First-principles data

formula	space group	case	theory	volume per atom [Å^3/atom]	experiment
tetragonal perovskite SrRuO3	I4/mcm, No. 140	-1.6% (001) biaxial strain	MACE-MPA-0 (machine-learned potential)	12	unstrained SrRuO3 (Pnma): volume 12.08 Å³/atom (diffraction)
ordered In0.5Ga0.5N	P3m1, No. 156	+1% (10-10) biaxial strain	PBEsol	14	-
Cr5Te8	P-3m1	-2% biaxial strain in the (0001) plane	PET-OMat-S (machine-learned potential)	25	-
TaVS5	Pm, No. 6	-	LDA	19	-
Ga2Ta3	P4/mbm, No. 127	-	PET-OMat-S (machine-learned potential)	17	-
TlGaSe2	I222, No. 23	-	PET-OMat-S (machine-learned potential)	28	TlGaSe2 (I4/mcm): volume 26.01 Å³/atom (diffraction)
CuAlC2O6	R-3, No. 148	+1.5% (0001) biaxial strain	MACE-MPA-0 (machine-learned potential)	10	-
ordered W0.5Mo0.5N	P-3m1, No. 164	-2% (0001) biaxial strain	PBE	10	-
YTlO3	R32, No. 155	-	MACE-MPA-0 (machine-learned potential)	15	-
Cd3Zn5S8	P3m1	+2% uniaxial strain along [1-100]	PBEsol	21	-
ordered Zr0.75Ti0.25O2	I-42m, No. 121	-	PET-OMAD-S+D3(BJ) (machine-learned potential)	11	-
ordered Ga0.25Al0.75Sb	R3m, No. 160	-	PBE	30	-
Na2OsO4	P-62m, No. 189	-	PBE	12	-
MgZnAsF	P3m1, No. 156	external pressure of 4 GPa	SevenNet-0 (machine-learned potential)	20	-
TaW2ReSe8	Pmm2, No. 25	+0.8% strain applied along the [001] axis	PBE+D3(BJ)	20	-
MoP	P-6m2, No. 187	+1.6% strain applied along the [0001] axis	PBEsol	14	unstrained MoP (P-6m2): volume 14.35 Å³/atom (diffraction)
WCoPtNi	Pmmm	+1.6% biaxial strain in the (001) plane	PBEsol	13	-
Sr4CuCoN4	C2/m, No. 12	-	r2SCAN	18	-
TaTe4	P4/mcc, No. 124	-	PET-OMAD-S (machine-learned potential)	29	TaTe4 (P4cc): volume 28.89 Å³/atom (diffraction)
Ni3N	P6322	-	PBE	10	-
ordered Ba0.5Sr0.5HfO3	P4/mmm, No. 123	-0.8% (001) biaxial strain	PET-MAD-S 1.6 (machine-learned potential)	14	-
TiTaCN	R3m, No. 160	external pressure of 2 GPa	LDA	10	-
PdNiGeSi	Pm, No. 6	-	r2SCAN	14	-
La2InAl2Sb	Imm2	-	r2SCAN	27	-
ZrSiC2	P3m1, No. 156	+2% strain applied along the [1-100] axis	PET-MAD-S 1.6 (machine-learned potential)	14	-
Pb3Ge2Te5	R-3m, No. 166	-1% (10-10) biaxial strain	PBEsol	30	-
post-perovskite Ga2O3	-	-	SevenNet-0 (machine-learned potential)	10	Ga2O3 (C2/m): volume 10.44 Å³/atom (273 K, diffraction)
ordered HgS0.4Se0.6	I-4m2, No. 119	-	Stillinger-Weber (force field)	27	-
YMn6Sn6	P6/mmm, No. 191	+2.4% strain applied along the [0001] axis	SevenNet-l3i5 (machine-learned potential)	18	-
NaLiSbNbS6	R3	-	PBE	25	-
ordered Hf0.25Zr0.25Ti0.5O2	Cm, No. 8	-	MACE-MPA-0 (machine-learned potential)	13	-
Zr3Ag3Hg2	Pmm2, No. 25	external pressure of 8 GPa	PET-MAD-S 1.6 (machine-learned potential)	19	-